Simulation summary

PBEsol predicts that Na3BN2 [P21/c] ((100) in-plane biaxial strain of +1.6%) has an average volume per atom of 13.9 A^3/atom. As measured, unstrained Na3BN2 (P21/c) has a volume of 13.87 Å³/atom (diffraction). PBEsol predicts that LaCeO3 [P3m1] has an average volume per atom of 15.4 A^3/atom. PBE predicts that Al8P2As3Sb3 [P3m1] has an average volume per atom of 25.2 A^3/atom. r2SCAN gives wurtzite GaP [P63mc] an average volume per atom of 20.2 A^3/atom. In the lab, GaP (F-43m) shows a volume of 20.24 Å³/atom (diffraction). SevenNet-l3i5 (machine-learned potential) predicts that Sn2Al5 [I4/mmm] has an average volume per atom of 19.9 A^3/atom. MACE-MPA-0 (machine-learned potential) gives LaCrO3 [R-3c] (+0.75% strain applied along the [0001] axis) an average volume per atom of 12.3 A^3/atom. Experimentally, unstrained LaCrO3 (R-3c) has a volume of 11.79 Å³/atom (diffraction). MACE-MPA-0 (machine-learned potential) predicts that IrNi [R-3m] has an average volume per atom of 12.9 A^3/atom. EAM (force field) gives TiNiCu2Al8 [P422] (+2.4% biaxial strain in the (110) plane) an average volume per atom of 16.9 A^3/atom. PET-OMat-S (machine-learned potential) predicts that ZrAlC2 [P4/mmm] has an average volume per atom of 11.7 A^3/atom. PET-OMat-S (machine-learned potential) predicts that Hg4SSe3 [P3m1] has an average volume per atom of 29.9 A^3/atom. LDA predicts that InGa2P2Bi [P3m1] has an average volume per atom of 24.8 A^3/atom. PET-OMAD-S+D3(BJ) (machine-learned potential) predicts that In4Se3S [P3m1] (P3m1-type order, 0% pairs of dissimilar atoms) has an average volume per atom of 26.6 A^3/atom.